DFT results

DFT (r2SCAN) predicts that yttrium cobalt silicide (YCo$_2$Si$_2$) [I4/mmm] has a lattice constant a of 3.852 Å and a lattice constant c of 9.729 Å. In the lab, YCo2Si2 (I4/mmm) shows a = 3.888, c = 9.734 Å (powder, X-ray diffraction).
r²SCAN+D3(BJ) gives ReMo2S5Te [Cm, No. 8] a lattice constant a of 17.01 Å, a lattice constant b of 3.207 Å, a lattice constant c of 6.589 Å, a density of 6.386 g/cm³, a mean distance to the nearest neighbour of 2.411 Å and a β of the conventional cell of 105.5 °.